Computed values

[r2SCAN with independent particles and r2SCAN's gap, at long wavelengths] NaCl-type lithium bromide, single point on the r2SCAN geometry: optical refractive index = 1.84, birefringence Δn = 0.000 [measured: refractive index = 1.784 (NaCl type, at 589 nm, 291 K)]
[CAM-B3LYP] tetragonal mercury indium selenide (HgIn₂Se₄) (space group I4̄), structure from r2SCAN with the rVV10 vdW correction: calculated lowest direct bandgap = 3.76 eV [measured: band gap = 1.58 eV (experimental column of Table 2)]
[G₀W₀@r2SCAN] OsSb2 (space group Pnnm), on the r2SCAN structure: calculated lowest direct bandgap = 1.10 eV
[revPBE] rock-salt MgS (space group Fm-3m): single-crystal elastic constant C33 = 130 GPa, single-crystal elastic constant C44 = 52.7 GPa, single-crystal elastic constant C66 = 52.7 GPa